- green phase BaDy2CuO5: revPBE+D3 formation energy per atom -2.7 eV per atom
- Na2Ti6O13 (C2/m), on the r2SCAN structure: CAM-B3LYP theoretical min. direct gap 7.78 eV; vs lab value: band gap 3.5 eV (powder)
- half-Heusler DyNiSb: optB88-vdW atomic volume 21 A^3/atom; vs lab value: volume 20.92 Å³/atom (diffraction)
- γ-CsPbI3: BLYP lattice parameter a 9.338 angstrom, unit-cell edge length b 12.939 angstrom, unit cell dimension c 9.030 angstrom; vs lab value: a = 10.434, b = 4.79, c = 17.761 Å (293 K, diffraction, on the paper's own axes)
- Be4B (P4/nmm): r2SCANh G (polycrystalline average) 161 GPa, polycrystalline Young's modulus E 350 GPa, ν (polycrystalline) 0.0864, elastic constant C11 388 GPa, elastic constant C12 -15.0 GPa, elastic constant C13 50.8 GPa; vs lab value: shear modulus 135 GPa (ceramic, contains BeO and BeB2 impurities, some porosity), Poisson's ratio 0.094 (ceramic, 1.5% voids)
- CsSCN (Pnma): r2SCANh formation energy per atom -0.6 eV per atom; vs lab value: formation enthalpy -50 kcal/mol (298 K, thiocyanate)
- A15 V3Ge: BLYP G (polycrystalline average) 31.3 GPa, polycrystalline Young's modulus E 88.4 GPa, ν (polycrystalline) 0.411, elastic constant C11 206 GPa, elastic constant C12 145 GPa, elastic constant C13 145 GPa; vs lab value: C11 291.4 GPa (A15, single crystal, 298 K), C12 108.2 GPa (A15, single crystal, 298 K)
- hexagonal La2O3: HSE06+D3 lattice parameter a 3.895 angstrom, unit cell dimension c 6.009 angstrom; vs lab value: a = 3.937, c = 6.13 Å (hexagonal)
- MoI2 (Cmce): r2SCAN0 lattice parameter a 16.718 angstrom, unit-cell edge length b 12.736 angstrom, unit cell dimension c 12.729 angstrom; vs lab value: a = 15.803, b = 12.562, c = 12.562 Å (diffraction, on the paper's own axes)
- fluorite-type SrCl2: r2SCAN formation energy per atom -2.9 eV per atom; vs lab value: formation enthalpy -2.864 eV/atom (cubic, 298 K)
- chalcopyrite CuAlS2 (I-42d): rVV10 incompressibility 80 GPa; vs lab value: bulk modulus 99 GPa (chalcopyrite)
- MgCu2-type NdPt2: HSE06+D3 lattice parameter a 7.620 angstrom; vs lab value: a = 7.694 Å (diffraction)
- AsSeI (P21/c), cell and ions relaxed in r2SCAN+rVV10: DD-r2SCANH with spin-orbit coupling theoretical min. direct gap 2.17 eV
- pyrite-type PtAs2: HSE06+D3 formation energy per atom -0.7 eV per atom; vs lab value: formation enthalpy -175.7 kJ/mol (powder, 298 K, torsion effusion decomposition pressures)
- rock-salt KCl: HSE06+D3 G (polycrystalline average) 10.9 GPa, polycrystalline Young's modulus E 27.9 GPa, ν (polycrystalline) 0.279, elastic constant C11 53.0 GPa, elastic constant C12 5.1 GPa, elastic constant C13 5.1 GPa; vs lab value: shear modulus 9.51 GPa (isotropic average of measured elastic constants), Young's modulus 23 GPa (polycrystal, 298 K), Poisson's ratio 0.279 (295 K, Voigt-Reuss-Hill average of measured elastic constants), C11 40.69 GPa (cubic, single crystal, 298 K), C12 7.11 GPa (cubic, single crystal, 298 K)
- Ba2HgS5 (Pnma), cell and ions relaxed in r2SCAN+rVV10: CAM-B3LYP theoretical band gap 5.6 eV